Calculated properties

Compound, Space group, System, Method, Result, experiment
CoZn3, P63/mmc, no spin, r2SCAN, formation enthalpy 0.02 eV atom⁻¹, -
TiCr2AlC2, P63/mmc, -, r2SCAN, maximum atomic magnetic moment μ_max 1.56 Bohr magnetons; saturation magnetisation μ_0M_s 0.00 T; absolute value of the spin polarization at EF 0.00 %; magnetic energy difference ΔE = E_other − EFM (lowest-energy other order) -38 meV per magnetic atom, -
Sr2MnAs2, Cmc21, -, r2SCAN, volume 27.9 Å^3/atom, -
Ti3SnC, Pm-3m, NM calculation, r2SCAN, density ρ 6.02 g cm⁻³; atomisation energy per atom 5.63 eV atom⁻¹; D(EF) 0.876 per eV per atom, -
NASICON-type KZr2(AsO4)3, -, -, DD-RSH-CAM with spin-orbit coupling, theoretical DD-RSH-CAM Eg(min. direct) − Eg(fundamental) 0.00 eV, -
Ba2PbSb2O8, R-3m, (10-11) surface, r2SCAN, ionization energy 5.20 eV, -
Ag2InGaTe4, I-4, -, HSE06+D3, theoretical band-gap energy 1.27 eV, "AgGa0.5In0.5Te2 (alloy, I-42d): band gap = 1.16 eV (film, 295 K, optical absorption edge)"
SrCu2Ga (0001) surface, R-3m, -, r2SCAN+rVV10, surface energy per unit area 1.00 J m-2, -